1. NiAs-type CoS(10-10) surface [P63/mmc], d_slab = 11.4 Å: hybrid DFT (HSE06) calculated E_gap 0.00 eV
2. NiTeS2 [R-3m]: DFT (PBEsol) calculated E_gap 0.00 eV
3. Ti2Ir(1 0 0) surface [I4/mmm], d_slab = 7.6 Å: mBEEF calculated E_gap 0.00 eV
4. MgCdHg2Te4 [P4mm]: hybrid DFT (HSE06) calculated E_gap 0.00 eV
5. Hg2SSe [I-42d], (110) surface, 8.5 Å film: DFT (LDA) calculated E_gap 0.66 eV
6. LaIr2Ge2(1 0 0) surface [P4/nmm], d_slab = 4.3 Å: hybrid DFT (HSE06) calculated E_gap 0.00 eV [expt.: bulk LaIr2Ge2 (P4/nmm): band gap = 0 eV (a metal, no gap)]
7. TaMnPt2 [I4/mmm]: PBEsol+DMFT calculated E_gap 0.00 eV
8. V2Mo5 [C2/m]: DFT (r2SCAN) calculated E_gap 0.00 eV
9. WRu3Si2(1 0 1) surface [P4/mmm], d_slab = 11.0 Å: hybrid DFT (HSE06) calculated E_gap 0.00 eV
10. SrCdAsI [R-3m], isolated sheet, 1L: HSE12 calculated E_gap 1.69 eV
11. IrCo [I41/amd], (001) surface, 7.4 Å film: hybrid DFT (HSE06) calculated E_gap 0.00 eV
12. PtPd3(11-20) surface [P-6m2], d_slab = 5.5 Å: HSEsol calculated E_gap 0.00 eV
13. Rh8Cu(1 1 0) surface [I4/mmm], d_slab = 22.6 Å: DFT (PBEsol) calculated E_gap 0.00 eV
14. PtGaS(1 0 0) surface [P21], d_slab = 11.0 Å: OFR2 calculated E_gap 0.16 eV
15. YIn6 [P4/nbm], (100) surface, 9.8 Å film: HISS calculated E_gap 0.00 eV
16. La2AuGe(1 1 0) surface [Fm-3m], d_slab = 10.5 Å: HISS+SOC calculated E_gap 0.00 eV